DFT-LDA predicts that an ultrathin sheet of tantalum nickel sulfide Ta2NiS5 [Cmcm] (1L) has a theoretical bandgap energy of 0.0 eV. When bulk Ta2NiS5 (Cmcm) is measured, the band gap is 0.3 eV (single crystal, 15 K, electronic Raman scattering).